Simulation summary

A15 Cr3Ga in Pm-3n | GGA-PBEsol | net spin moment 0.00 Bohr magnetons per atom
Rb2Cu2TiS4 in P42/mcm | RPBE | mean atomic volume 25.3 Å3/atom; vs observed: volume 22.95 Å³/atom (153 K, diffraction)